{"compound": "Ca2BiH2", "space_group": "I4/mmm, No. 139", "method": "r²SCAN", "formation energy per atom [eV atom⁻¹]": -0.8}
{"compound": "Na6H2TeS", "space_group": "Fm-3m, No. 225", "method": "r²SCAN+rVV10", "density [g/cm3]": 2.65, "energy of cohesion [eV atom⁻¹]": 2.50}
{"compound": "Ti2O3(CNO)2", "space_group": "P-1, No. 2", "method": "r²SCAN+D4", "atomic volume [Å3/atom]": 13}
{"compound": "SrMgBiH", "space_group": "P3m1", "system": "temperature: 600, doping: 20", "method": "a relaxation time of 10 fs in r²SCAN with spin-orbit coupling", "(S²σ)_max for electron doping (CRTA, τ = 10 fs, T = 600 K) [μW/(cm K²)]": 50.2, "p-type power factor maximised over carrier concentration at 600 K for a 10 fs scattering time [μW/(cm K²)]": 22.6}
{"compound": "CuGaTe2", "space_group": "C222, No. 21", "method": "the Wannier-Mott model (on r²SCAN's masses and permittivity)", "exciton radius in the hydrogenic Wannier-Mott model [Å]": 114.2, "exciton binding energy E_b (Wannier–Mott model) [eV]": 0.005}
{"compound": "tetragonal LaVO4", "space_group": "I41/amd, No. 141", "method": "r²SCAN", "calculated E_gap [eV]": 3.5, "lab value": "LaVO4 (P21/c): optical gap = 3.4 eV (roughly, from a Tauc plot that assumes an indirect gap, at room temperature, by diffuse reflectance, on a polycrystal)"}
{"compound": "MgCuAl", "space_group": "Imma, No. 74", "system": "wavelength: 250, thickness: 10", "method": "PBEsol, for the best-conducting or the mean polarisation", "lowest plasmon resonance energy (max-conductivity or avg. polarization) [eV]": 14.31}
{"compound": "CdSn3P8", "space_group": "R-3, No. 148", "system": "(02-21) surface plane", "method": "GGA-PBEsol", "surface energy γ [J/m2]": 0.5}
{"compound": "ZrPt", "space_group": "Cmcm", "method": "r²SCAN", "formation energy per atom [eV atom⁻¹]": -1.2, "lab value": "formation enthalpy = -190 kJ/mol"}
{"compound": "Te4IBr", "space_group": "C2/m, No. 12", "method": "rev-vdW-DF2", "magnetic moment [μB/atom]": 0.0}
{"compound": "Ga3AlSe4", "space_group": "P3m1, No. 156", "method": "rev-vdW-DF2", "calculated E_gap [eV]": 0.9}
{"compound": "MgH2", "space_group": "Pbcn, No. 60", "method": "HSE", "calculated lowest direct bandgap [eV]": 5.33}
{"compound": "Mo2PdAl2B2", "space_group": "Cmmm, No. 65", "method": "PBEsol, Reuss's bound at 300 K", "PBEsol Reuss bulk modulus K_R at room temperature [GPa]": 211.7}
{"compound": "CsVB2O6", "space_group": "Cc", "method": "HSE", "calculated E_gap [eV]": 4.1}
{"compound": "xenotime-type ScPO4", "method": "r²SCAN", "formation energy per atom [eV atom⁻¹]": -3.2}
{"compound": "NaTaN2", "space_group": "R-3m, No. 166", "method": "r²SCAN+rVV10", "remark": "without LO-TO splitting", "highest Γ-point phonon frequency [cm^-1]": 683}
{"compound": "NaMg4AlP4", "space_group": "C2/m", "system": "no spin", "method": "r²SCAN", "formation energy per atom [eV atom⁻¹]": -0.8}
{"compound": "BaCaCdSb2", "space_group": "Cmc21, No. 36", "method": "r²SCAN+rVV10", "magnetic moment [μB/atom]": 0.0}
{"compound": "ilmenite-type MgGeO3", "space_group": "R-3", "method": "a calculation of effective masses (r²SCAN on HSE06's structure, without spin-orbit coupling)", "hole effective mass in the lightest direction [m_0]": 2.95, "m_h* along the heaviest direction [m_0]": 4.95, "energy separation between the highest and second-highest valence bands at the VBM k-point [eV]": 0.13, "minimum energy separation to the next conduction band for states near the CBM [eV]": 2.94, "smallest energy separation to the next band among states near the valence band maximum [eV]": 0.01}
{"compound": "La2CeO4Cl2", "space_group": "I4/mmm, No. 139", "method": "r²SCAN", "density [g/cm3]": 5.84, "energy of cohesion [eV atom⁻¹]": 6.42}
{"compound": "KLa3O2N2", "space_group": "Cm", "method": "r²SCAN+rVV10", "calculated lowest direct bandgap [eV]": 1.39}
{"compound": "ZnNiF6", "space_group": "R-3, No. 148", "method": "Boltzmann equation in r²SCAN+U", "average lattice thermal conductivity at room temperature (r2SCAN) [W/(m·K)]": 6.47}
{"compound": "V2Pd", "space_group": "P4/nmm, No. 129", "system": "wavelength: 633, thickness: 10", "method": "GGA-PBEsol", "lowest principal plasma energy [eV]": 2.97, "reflectance at 633 nm [%]": 64, "plasmonic figure of merit −ε′/ε″ at 633 nm": 0.15, "CIE 1976 lightness (L*)": 83, "a* value": 2, "yellowness (b*)": 3}
{"compound": "Pd5InAl", "space_group": "P4/mmm, No. 123", "method": "r²SCAN", "formation energy per atom [eV atom⁻¹]": -0.6}
{"compound": "ScBe2", "space_group": "P6/mmm, No. 191", "method": "r²SCAN", "formation energy per atom [eV atom⁻¹]": -0.1}
{"compound": "LiBiCl4", "space_group": "P-1, No. 2", "method": "r²SCAN+rVV10", "calculated lowest direct bandgap [eV]": 3.92}
{"compound": "ScAu2Be2", "space_group": "I4/mmm, No. 139", "method": "r²SCAN", "density [g/cm3]": 9.87, "energy of cohesion [eV atom⁻¹]": 4.07, "electronic DOS g(E_F) [per eV per atom]": 0.444}
{"compound": "KAgTe", "space_group": "Cmcm, No. 63", "method": "r²SCAN+rVV10", "formation energy per atom [eV atom⁻¹]": -0.6}
{"compound": "Sn2WO5", "space_group": "C2/m", "method": "r²SCAN", "density [g/cm3]": 6.22, "ΔE vs. competing phases [meV atom⁻¹]": 74, "energy of cohesion [eV atom⁻¹]": 5.38}
{"compound": "K2Na3LiSb2", "space_group": "P-4m2, No. 115", "system": "gap: HSE06, wavelength: 589, thickness: 500", "method": "an independent-particle absorption spectrum (r²SCAN, shifted to HSE06's gap)", "calculated absorption onset relative to the band gap [eV]": 0.05, "difference in optical absorption threshold between polarizations [eV]": 0.00, "absorption coefficient at 589 nm [per μm]": 4.44, "photovoltaic efficiency limit for an absorber thickness of 500 nm [%]": 28.1}
{"compound": "La4PdTl12", "space_group": "Im-3m, No. 229", "method": "r²SCAN", "formation energy per atom [eV atom⁻¹]": -0.4}
{"compound": "La2NIBr2", "space_group": "Ima2", "method": "HSE", "calculated lowest direct bandgap [eV]": 3.98}